First-principles data

rutile MnF2 (space group P42/mnm)
functional: CHGNet 0.3.0 (machine-learned potential)
bulk modulus: 61 GPa
measured: bulk modulus = 88.3 GPa (single crystal, Voigt-Reuss-Hill average of measured single-crystal constants)

monoclinic BaClGe2Hf (space group Cc, No. 9), +1.2% uniaxial strain along [100]
functional: DFT (PBEsol)
N(E) within ~0.2 eV of E_F: 0.386 states/eV per atom
strain-induced change in total energy: 0.435 meV atom⁻¹
uniaxial stress σ (positive in tension): 0.623 GPa

hexagonal Cl2FeN2V (space group P-6m2, No. 187), -2% uniaxial strain along [1-100]
functional: rev-vdW-DF2
magnetic moment: 0.75 μB per atom

cubic CoHf4Ir3Sb4 (space group P-43m, No. 215), -3% uniaxial strain along [111]
functional: MACE-MPA-0 (machine-learned potential)
volume per atom: 20.3 Å^3/atom

Sc4YN5 (space group I4/mmm)
functional: LAK
calculated direct band gap: 0.591 eV

SnO2 (space group P3221)
functional: DFT (PBEsol)
static dielectric constant κ: 8.5
measured: SnO2 (cassiterite, P42/mnm): static permittivity = 14 (natural mineral grains)

TaNb3O8 (space group Pmmm), +2% biaxial strain in the (010) plane
functional: revTPSS
N(E) within ~0.4 eV of E_F: 0.498 states/eV per atom

tetragonal Cr2Tl (space group I4/mmm, No. 139), +1% uniaxial strain along [001]
functional: DFT (PBEsol)
remark: without LO-TO splitting
maximum zone-center phonon frequency (no LO-TO splitting): 337 cm^-1

hexagonal indium monotelluride (space group P-6m2, No. 187), -1.5% biaxial strain in the (0001) plane
functional: PET-OMat-S+D3(BJ) (machine-learned potential)
remark: without LO-TO splitting
maximum zone-center phonon frequency (no LO-TO splitting): 205 cm^-1

BaCaHf2O6 (space group Amm2)
functional: DFT (PBEsol)
formation enthalpy: -3.45 eV/atom

Co7NiSi8 (space group R3)
functional: PET-OMat-S (machine-learned potential)
volume per atom: 10.9 Å^3/atom

cubic La3Tl (space group Pm-3m, No. 221)
functional: LDA+U
volume per atom: 29.6 Å^3/atom
measured: volume = 33.75 Å³/atom (diffraction)

hexagonal BaMn2O6Sr (space group P-6m2, No. 187)
functional: rSCAN
remark: not the ground state
calculated energy band gap: 1.15 eV

orthorhombic bismuth tungstate (space group Cmce, No. 64), +2% uniaxial strain along [001], other dimensions held
functional: DFT (PBE)
remark: doubtful
effective mass of electrons: 0.32 m_0

monoclinic HfO8Ti2Zr (space group C2/m, No. 12)
functional: WC
remark: doubtful: it includes the strain energy of another functional's geometry
formation enthalpy: -3.44 eV/atom

trigonal MoS2Se6W3 (space group P3m1, No. 156)
functional: hybrid DFT (HSE06)
calculated energy band gap: 0.98 eV

hexagonal manganese telluride
functional: DFT-LDA
volume per atom: 21.5 Å^3/atom
measured: volume = 25.70 Å³/atom (300 K, diffraction)

Ge5Si11 (space group Pm)
functional: DFT (PBEsol)
hole conductivity effective mass (directional harmonic mean): 0.165 m_0

orthorhombic ordered W0.5Mo0.5Se2 (space group Pmma, No. 51), +2% biaxial strain in the (100) plane
functional: MACE-MPA-0+D3(BJ) (machine-learned potential)
strain-induced change in total energy: 11.48 meV atom⁻¹
mean in-plane stress (negative in compression): 4.357 GPa

ilmenite-type manganese metastannate, +1.5% biaxial strain in the (0001) plane
functional: DFT (PBEsol)
relative change in the (0001) interplanar spacing: -1.660 %

rhombohedral CuGe2O6Zn (space group R3, No. 146), on the lattice of CuZnSn2O6
functional: DFT (PBE)
remark: doubtful
N(E) within ~0.2 eV of E_F: 0.443 states/eV per atom
highest spin moment of any atom: 0.619 Bohr magnetons

orthorhombic CrO5Sr2V (space group Ima2, No. 46)
functional: PBE+U
volume per atom: 14.2 Å^3/atom

monoclinic Fe9MnPdPt (space group Pm, No. 6)
functional: DFT (PBEsol)
volume per atom: 11.9 Å^3/atom

monoclinic CoGePt3Si3 (space group Pm, No. 6), -1% biaxial strain in the (001) plane
functional: PET-OMat-S (machine-learned potential)
volume per atom: 14.6 Å^3/atom

tetragonal GeO4Zn2 (space group I-42m, No. 121)
functional: DFT (PBE)
calculated energy band gap: 2.00 eV
measured: GeO4Zn2 (willemite, R-3): band gap = 4.6 eV

monoclinic AsIn5P2Sb2 (space group Cm, No. 8)
functional: DFT (r2SCAN)
formation enthalpy: -0.29 eV/atom

tetragonal AsBaCdF (space group P4/nmm, No. 129), +1% uniaxial strain along [001]
functional: DFT (PBEsol)
effective mass of electrons: 0.25 m_0

trigonal AlGa5P5Sb (space group P3m1, No. 156)
functional: DFT (PBEsol)
calculated energy band gap: 0.00 eV

tetragonal AgFe2InTe4 (space group I-42m, No. 121), -0.75% biaxial strain in the (001) plane
functional: DFT (PBEsol)
remark: doubtful: the cell may not be fully relaxed
magnetic moment: 0.00 μB per atom

tetragonal GeO4Ti (space group P-4m2, No. 115)
functional: DFT-LDA
calculated direct band gap: 1.901 eV

trigonal tellurium (space group P3_221, No. 154)
functional: SevenNet-l3i5 (machine-learned potential)
lowest zone-centre optic mode frequency (negative when imaginary): 56.92 cm^-1

tungsten disulfide, free-standing 2D crystal
functional: GFN1-xTB (tight binding)
effective mass of electrons: 0.39 m_0